LaTiGe3 (P63/mmc): calculated and measured properties

### Lattice constant c
| source | value | notes |
|---|---|---|
| DFT-PBEsol | 5.835 Å | calculated |
| DFT-PBE | 5.924 Å | calculated |
| DFT-r2SCAN | 5.946 Å | calculated |
| experiment | 5.915 Å | powder X-ray diffraction |

### Lattice constant a
| source | value | notes |
|---|---|---|
| DFT-PBEsol | 6.258 Å | calculated |
| DFT-PBE | 6.342 Å | calculated |
| DFT-r2SCAN | 6.298 Å | calculated |
| experiment | 6.3 Å | powder X-ray diffraction |